DFT (PBEsol) run on B1 AlN finished: G_Hill = 227.0 GPa, E_Hill = 528.5 GPa, elastic stiffness coefficient c11 = 452.6 GPa, elastic stiffness coefficient c12 = 167.2 GPa, elastic stiffness coefficient c44 = 309.8 GPa, frequency of the highest optical mode at Γ in the computed cell = 710.2 cm⁻¹ [expt.: AlN (P63mc): shear modulus = 126 GPa (ceramic, hot-pressed), Young's modulus = 340 GPa (ceramic, 98% AlN)]
DFT (PBEsol) run on IrCu2 (space group I4/mmm, #139) finished: density of states within about 0.2 eV of the Fermi energy = 0.872 states/eV per atom, avg. Fermi velocity v_F = 3.774 10⁵ m/s, G_Hill = 79.21 GPa, E_Hill = 212.6 GPa, elastic stiffness coefficient c11 = 346.9 GPa, elastic stiffness coefficient c12 = 176.0 GPa
r2SCAN meta-GGA run on MgAgAs-type HfNiSn finished: mean atomic volume = 18.7 Å3/atom [expt.: volume = 18.77 Å³/atom (diffraction)]
DFT (PBEsol) run on Rh, P = 20 GPa finished: bulk modulus K = 396 GPa [expt.: Rh (fcc, Fm-3m) at ambient pressure: bulk modulus = 275 GPa]
r2SCAN meta-GGA run on AlB2-type YB2 (space group P6/mmm, #191), +1.5% equibiaxial strain in (10-10) finished: computed band gap = 0.00 eV [expt.: unstrained YB2 (P6/mmm): band gap = 0 eV (metallic, no gap)]
DFT-LDA run on CaNi2Si2 (space group I4/mmm, #139) finished: formation energy per atom = -0.72 eV per atom
PW91 run on CsSbF6 (space group R-3, #148), at the lattice parameters of CsBrF6 finished: electron effective mass = 1.03 m_e
DFT-LDA run on antifluorite Na2S (space group Fm-3m, #225), +1% equibiaxial strain in (001) finished: mean atomic volume = 22.3 Å3/atom [expt.: unstrained Na2S (Fm-3m): volume = 23.39 Å³/atom (diffraction)]
DFT (PBEsol) run on α-MoB2, P = 4 GPa finished: mean atomic volume = 8.5 Å3/atom [expt.: MoB2 (P6/mmm) at ambient pressure: volume = 8.14 Å³/atom (diffraction)]
DFT (PBEsol) run on Ru3Pt (space group P-6m2, #187), at the lattice parameters of Ru3Cu finished: computed band gap = 0.00 eV
GW (G0W0 from PBE) run on rock salt CsCl finished: computed band gap = 7.55 eV [expt.: CsCl (CsCl type, Pm-3m): band gap = 8.3 eV (mostly low-temperature values)]
DFT (PBEsol) run on layered LiCoO2 (space group R-3m), at 1.5 GPa finished: mean atomic volume = 7.8 Å3/atom [expt.: LiCoO2 (R-3m) at ambient pressure: volume = 8.06 Å³/atom (diffraction)]